crystal	space group	case	functional	remark	result	experiment
Ti2TaNbN4	Pmm2	-	SevenNet-0 (machine-learned potential)	-	G_Hill 113.3 GPa; VRH Young's modulus 303.1 GPa; Poisson's ratio (Voigt–Reuss–Hill average) 0.338; aggregate compressional wave velocity VP 7.327 km/s; S-wave velocity of the polycrystalline material 3.626 km/s; elastic Debye temperature θD 557.8 K	-
K5LiSe3	P-62m	at 2 GPa	PBE+D3(BJ)	-	calculated minimum direct band gap 1.517 eV	-
zinc-blende GaN	F-43m	+1% biaxial strain in the (110) plane	PBEsol	-	harmonic mean of the directional hole effective masses 0.343 m_0; total energy per atom referenced to zero strain 2.757 meV/atom; average of the two in-plane principal stresses (tension taken as positive) 3.976 GPa	unstrained GaN (P63mc): hole mass 0.6 m_e (density-of-states)
Mg2O6SnTi	R3, rhombohedral	-	PBE	-	atomic volume 11.1 Å3/atom	-
CoFe	P-6m2, hexagonal	-1.5% biaxial strain parallel to (0001)	PBE	-	lowest ω_opt(Γ) (< 0 if imaginary) 58.11 cm⁻¹	-
Co6Ge6Mg	P6/mmm, hexagonal	+0.5% biaxial strain parallel to (10-10)	SevenNet-0 (machine-learned potential)	-	atomic volume 13.2 Å3/atom	unstrained Co6Ge6Mg (P6/mmm): volume 13.27 Å³/atom (diffraction)
cotunnite (PbCl2)	Pnma	+1.5% biaxial strain in the (010) plane	PBE	doubtful	conduction-band effective mass 0.92 m_0	-
AgSbSe2	P4/mmm, tetragonal	[110] axis strained uniaxially by +1.5%	RPBE	-	DOS near EF (about ±0.2 eV) 0.300 states/eV per atom; average vF 4.020 10⁵ m/s; total energy per atom referenced to zero strain 1.319 meV/atom; uniaxial stress σ (positive in tension) 1.059 GPa	-
GeTi2O6	C2	-	PBE	-	atomic volume 17.6 Å3/atom	-
VMo2CrN4	P-6m2	-	r2SCAN	-	calculated energy band gap 0.00 eV	-
W2RuFe3	Ama2	-	MACE-MPA-0 (machine-learned potential)	-	G_Hill 98.91 GPa; VRH Young's modulus 265.5 GPa	-
ordered Cd0.75Zn0.25Se	Cm, monoclinic	+1% biaxial strain parallel to (010)	PBEsol	-	harmonic mean of the directional hole effective masses 0.161 m_0; total energy per atom referenced to zero strain 1.142 meV/atom; average of the two in-plane principal stresses (tension taken as positive) 0.804 GPa	-
kappa-Al2O3	-	+1.2% biaxial strain parallel to (010)	PBE	-	total energy per atom referenced to zero strain 2.789 meV/atom; average of the two in-plane principal stresses (tension taken as positive) 4.219 GPa	-
LaO6Ti2Y	P4/mmm, tetragonal	-	TPSS	doubtful: it includes the strain energy of another functional's geometry	heat of formation -3.18 eV atom⁻¹	-
ReS4Ta	P-6m2, hexagonal	-	LDA	-	calculated energy band gap 0.00 eV	-
MgTe	P63mc	at 3 GPa	HSE06@PBE	-	calculated minimum direct band gap 3.476 eV	MgTe (zincblende, F-43m) at ambient pressure: band gap 3.4 eV (direct, low temperature)